Simulation summary

formula, space group, system, functional, remark, result, experiment
orthorhombic FeNiB2, "Amm2, no. 38", "Pd on the Ni site, 1-in-6 replacement", GGA-PBEsol, -, a-axis lattice constant 3.008 Å; unit cell dimension b 2.892 Å; lattice parameter c 7.331 Å; average distance from the dopant site to its 7 nearest neighbors 2.205 Å; volumetric strain based on volume per atom 2.738 %, -
monoclinic ordered AlTa0.5Nb0.5O4, "Cm, no. 8", -, GGA-PBE, -, E_f -2.9 eV atom⁻¹, -
monoclinic ordered Hf0.5Zr0.5Sn0.5Ge0.5O4, "Pm, no. 6", -, GGA-PBEsol, -, electron effective mass 0.38 m_0, -
trigonal Sc2InN3, "P-3m1, no. 164", "(10-10) facet, 5.6 Å slab", r²SCAN, -, workfunction 2.8 eV, -
rhombohedral Na6TlBi, "R-3m, no. 166", "neutral Tl vacancy, 32-atom supercell, referenced to the pure elements", GGA-PBE, doubtful: it includes the strain energy of another functional's geometry, energy of formation 0.6 eV, -
orthorhombic TiPBr, "Pmmn, no. 59", "freestanding sheet, 1 ML", PBE+D3(BJ), -, cleavage energy 0.3 J/m^2, -
trigonal TaMoS2Se2, "P3m1, no. 156", "neutral Mo vacancy, 24-atom supercell, referenced to the pure elements", PET-OMAD-S (machine-learned potential), doubtful: it includes the strain energy of another functional's geometry, energy of formation 5.5 eV, -
rhombohedral Mg2PBr, "R3m, no. 160", "(11-20) facet, 4.2 Å slab", HSE06@PBE, -, calculated energy band gap 2.6 eV, -
tetragonal TiO2, "P4_2/nmc, no. 137", -, HSEsol, -, calculated energy band gap 3.9 eV, TiO2 (TiO2(B)): band gap 3.0 eV (n-type)
orthorhombic Pd3PtSiGe3, "Imm2, no. 44", -, r²SCAN, -, average distance d_avg from Pt to the 6 nearest atoms 2.581 Å, -
TiMo3N2, Imm2, -, PET-OMAD-S (machine-learned potential), -, G_VRH 120.7 GPa; E_VRH 314.5 GPa, -
LaYO3, P-3m1, "(11-20) surface, 5.6 Å film", r2SCAN+D3(BJ)-ATM, -, valence band maximum below the vacuum level 4.0 eV, -
tetragonal Sn2TiGeSe8, "P-4, no. 81", "In on the Sn site, 1-in-4 replacement", PBEsol0, -, calculated gap between the highest occupied and lowest unoccupied levels 0.000 eV, -
BN, -, "Si on the N site in a sheet, 1-in-16 replacement", r²SCAN, -, net spin magnetisation per cell 1 μB; maximum local spin moment 0.276 μB, -
tetragonal LiAlSi, "P4/nmm, no. 129", -, RPBE+D3, -, average volume per atom 17 Å³ per atom, LiAlSi (F-43m): volume 17.38 Å³/atom (diffraction)
cubic Mg2Sn, -, "(111) facet, 7.9 Å slab", GGA-PBE, -, calculated min. direct gap 1.083 eV, bulk Mg2Sn (Fm-3m): smallest direct gap 1.2 eV
monoclinic HfSn3Se8, "P2/m, no. 10", "freestanding sheet, 1 ML", PBE+D3(BJ), -, E_f -0.5 eV atom⁻¹, -
triclinic Hg2MgZn3Se6, "P1, no. 1", -, GGA-PBEsol, -, electron effective mass 0.06 m_0, -
monoclinic ordered LiCl0.75Br0.25, "C2/m, no. 12", "(010) facet, 3.6 Å slab", GGA-PBEsol, -, calculated energy band gap 5.0 eV, -
WReO6, P4/mmm, "Nb substituting for Re, 1 in 4", GGA-PBEsol, -, a-axis lattice constant 5.378 Å; lattice parameter c 3.807 Å; average distance from the dopant site to its 6 nearest neighbors 1.953 Å; volumetric strain based on volume per atom 1.338 %, -
cubic CuZnH3, "Pm-3m, no. 221", -, GGA-PBE, -, a-axis lattice constant 3.525 Å; crystallographic density Dx 5.002 g/cm3; mean NN distance 1.909 Å; average distance d_avg from Cu to the 12 nearest atoms 2.493 Å, -
rhombohedral NbSSe, "R3m, no. 160", "freestanding sheet, 1 ML", PBE+D3(BJ), -, cleavage energy 0.6 J/m^2, -
tetragonal ordered AlSb0.5As0.5, "P-4m2, no. 115", "Se on the As site, 1-in-8 replacement", GGA-PBEsol, -, a-axis lattice constant 4.215 Å; lattice parameter c 5.867 Å; average distance from the dopant site to its 4 nearest neighbors 2.589 Å; volumetric strain based on volume per atom 0.197 %, -
BeSnP2, -, "(110)-cut slab, ≈10-Å-thick layer with the outermost P substituted by As, indices in the ordered crystal's lattice basis", PBE+D3, -, electron affinity χ 4.6 eV, -
Ge, -, "(001) facet, H-terminated 5.8 Å slab", HSE, -, electron affinity χ 2.9 eV, -
triclinic ordered Bi3SbSe0.5S0.5Te5, "P1, no. 1", -, PET-OMat-S+D3(BJ) (machine-learned potential), -, E_f -0.2 eV atom⁻¹, -
trigonal ordered GaTe0.75S0.25, "P3m1, no. 156", "Ge on the Ga site (site 1 of 4), 1-in-16 doping, with -2% equibiaxial strain parallel to (0001)", PBE+D3(BJ), doubtful, net spin magnetisation per cell 0.211 μB; maximum local spin moment 0.018 μB, -
ZrGeO4, I-4m2, "(100) surface, 3.9 Å film", HSE06@PBE, -, calculated min. direct gap 4.934 eV, -
L21 Ru2FeSn, -, "(110) facet, 8.7 Å slab", GGA-PBEsol, -, workfunction 4.7 eV, -
monoclinic Sn3Ge3SeS2Te3, "Cm, no. 8", "(010) facet, 12.4 Å slab", HSE06@PBE, -, calculated min. direct gap 1.105 eV, -
orthorhombic ordered Sn0.5Si0.5, "Pmma, no. 51", "(100) facet, H-terminated 8.6 Å slab", PET-OMAD-S (machine-learned potential), -, γ (relative to bulk and molecular H2) 0.263 J/m^2, -
monoclinic BiSb3S6, "Cm, no. 8", -, PET-OMAD-S+D3(BJ) (machine-learned potential), doubtful: it relaxed to a cell whose proportions differ from the given one's by over 8%, bulk modulus B0 38 GPa, -